Calculated properties

At the DFT (PBE) level, CsSb2Se6 [Fd-3m] (at 3 GPa) shows a unit-cell edge length a of 13.21 Å, a theoretical density of 4.898 g/cm³, a mean nearest-neighbor separation of 2.770 Å, a minimum first-shell distance around Se of 2.655 Å, a longest center-to-vertex distance in the Se coordination polyhedron of 2.655 Å and a (V − V0)/V0 of -8.145 %.
According to DFT (PBEsol), MoTiTe4 [P4/mmm] (-1.5% biaxial strain in the (001) plane) has a unit-cell edge length a of 4.667 Å, a unit-cell parameter c of 6.774 Å, a theoretical density of 7.362 g/cm³, a mean nearest-neighbor separation of 2.868 Å, a minimum first-shell distance around Ti of 2.906 Å and a longest center-to-vertex distance in the Ti coordination polyhedron of 2.906 Å.
According to DFT (PBEsol), lithium iron phosphide (LiFeP) [P4/nmm, tetragonal] has a unit-cell edge length a of 3.660 Å, a theoretical density of 3.962 g/cm³, a mean nearest-neighbor separation of 2.338 Å, a minimum first-shell distance around Fe of 2.200 Å and a longest center-to-vertex distance in the Fe coordination polyhedron of 2.200 Å. As measured, it has a = 3.696 Å (single crystal).
According to DFT (PBE), LaIn₃ intermetallic [Pm-3m, cubic] has a unit-cell edge length a of 4.800 Å, a theoretical density of 7.259 g/cm³ and a mean nearest-neighbor separation of 3.394 Å. In the lab, LaIn3 (Pm-3m) shows a = 4.739 Å.